Task: estimate the PBE result for CuAu-ordered AlGaAs2 (P-4m2, No. 115) (-1.5% biaxial strain in the (110) plane) (remark: without LO-TO splitting).
Answer: maximum zone-center phonon frequency (no LO-TO splitting) 363 cm-1

Q: What does PET-MAD-S 1.6 (machine-learned potential) give for beta-tin(IV) nitride (remark: without LO-TO splitting)?
A: The maximum zone-center phonon frequency (no LO-TO splitting) is 755 cm-1.

Task: estimate the MACE-MPA-0 (machine-learned potential) result for tetragonal Bi2ScAlO6 (P4/mmm, No. 123) (remark: without LO-TO splitting).
Answer: maximum zone-center phonon frequency (no LO-TO splitting) 700 cm-1

Q: What does SevenNet-l3i5 (machine-learned potential) give for cubic Co2Mg11 (I-43m, No. 217) (remark: without LO-TO splitting)?
A: The maximum zone-center phonon frequency (no LO-TO splitting) is 333 cm-1.

Task: estimate the PET-MAD-S 1.6 (machine-learned potential) result for monoclinic InGaAl2Sb4 (Pm, No. 6) (remark: without LO-TO splitting).
Answer: maximum zone-center phonon frequency (no LO-TO splitting) 314 cm-1

Task: estimate the SevenNet-0 (machine-learned potential) result for PbCd2SeTe2 (Cm) (remark: without LO-TO splitting).
Answer: maximum zone-center phonon frequency (no LO-TO splitting) 158 cm-1

Task: estimate the PBEsol result for tetragonal Ba2TiSnO6 (P4/mmm, No. 123) (on the lattice of Pb2TiSnO6) (remark: without LO-TO splitting).
Answer: maximum zone-center phonon frequency (no LO-TO splitting) 752 cm-1

Q: What does LDA give for a sheet of BiSbSeTe2 (remark: without LO-TO splitting)?
A: The maximum zone-center phonon frequency (no LO-TO splitting) is 187 cm-1.

Q: What does PBE give for tetragonal Al2AsSb (P-4m2, No. 115) (remark: without LO-TO splitting)?
A: The maximum zone-center phonon frequency (no LO-TO splitting) is 349 cm-1.

Task: estimate the PBEsol result for tetragonal ZrHfO4 (I-4m2, No. 119) (+3% biaxial strain in the (001) plane) (remark: without LO-TO splitting).
Answer: maximum zone-center phonon frequency (no LO-TO splitting) 561 cm-1

Task: estimate the Tersoff (force field) result for low cristobalite (silicon dioxide) (+2% uniaxial strain along [001], other dimensions held) (remark: without LO-TO splitting).
Answer: maximum zone-center phonon frequency (no LO-TO splitting) 1227 cm-1
Measurements on unstrained SiO2 (P41212) find a highest zone-centre phonon of 1196 cm⁻¹ (powder, infrared spectroscopy).

Q: What does PET-MAD-S 1.6 (machine-learned potential) give for Ta2S5 (Pbam) (remark: without LO-TO splitting)?
A: The maximum zone-center phonon frequency (no LO-TO splitting) is 499 cm-1.

Task: estimate the PET-MAD-S 1.6 (machine-learned potential) result for hexagonal SrIn2P2 (P63/mmc, No. 194) (remark: without LO-TO splitting).
Answer: maximum zone-center phonon frequency (no LO-TO splitting) 283 cm-1

Task: estimate the PET-OMAD-S (machine-learned potential) result for hexagonal Pd2BiAs (P-6m2, No. 187) (remark: without LO-TO splitting).
Answer: maximum zone-center phonon frequency (no LO-TO splitting) 191 cm-1

Task: estimate the PBEsol result for orthorhombic ThTiB4 (Cmmm, No. 65) (remark: without LO-TO splitting).
Answer: maximum zone-center phonon frequency (no LO-TO splitting) 851 cm-1

Q: What does r2SCAN give for tetragonal GaAlP2 (P-4m2, No. 115) (at 1.5 GPa) (remark: without LO-TO splitting)?
A: The maximum zone-center phonon frequency (no LO-TO splitting) is 448 cm-1.

Task: estimate the PBE result for orthorhombic RuAsP (Pmn21, No. 31) (-1.5% uniaxial strain along [001]) (remark: without LO-TO splitting).
Answer: maximum zone-center phonon frequency (no LO-TO splitting) 447 cm-1

Q: What does PBEsol give for delafossite copper gallium oxide (remark: without LO-TO splitting)?
A: The maximum zone-center phonon frequency (no LO-TO splitting) is 705 cm-1.
As measured, CuGaO2 (R-3m) has a highest zone-centre phonon of 729 cm⁻¹ (rhombohedral delafossite, Raman spectroscopy).

Q: What does PBE give for cubic Cs2AgScCl6 (Fm-3m, No. 225) (remark: without LO-TO splitting)?
A: The maximum zone-center phonon frequency (no LO-TO splitting) is 278 cm-1.

Q: What does PET-OMAD-S (machine-learned potential) give for CO2 (R32) (remark: without LO-TO splitting)?
A: The maximum zone-center phonon frequency (no LO-TO splitting) is 1234 cm-1.
Experimentally, CO2 (alpha-CO2 (cubic), Pa-3) has a highest zone-centre phonon of 2344 cm⁻¹ (film, 65 K, infrared transmission spectroscopy).

Q: What does PBE give for cubic Cu3HgC (Pm-3m, No. 221) (+2.4% biaxial strain in the (001) plane, other dimensions held) (remark: without LO-TO splitting)?
A: The maximum zone-center phonon frequency (no LO-TO splitting) is 547 cm-1.

Task: estimate the optB88-vdW result for a sheet of SnPtSe4 (+2% biaxial strain in its plane) (remark: without LO-TO splitting).
Answer: maximum zone-center phonon frequency (no LO-TO splitting) 220 cm-1

Task: estimate the PET-MAD-S 1.6 (machine-learned potential) result for hexagonal Pt4Sn3Si3 (P-6m2, No. 187) (remark: without LO-TO splitting).
Answer: maximum zone-center phonon frequency (no LO-TO splitting) 258 cm-1

Q: What does PBE give for B1 scandium monosulfide (remark: without LO-TO splitting)?
A: The maximum zone-center phonon frequency (no LO-TO splitting) is 304 cm-1.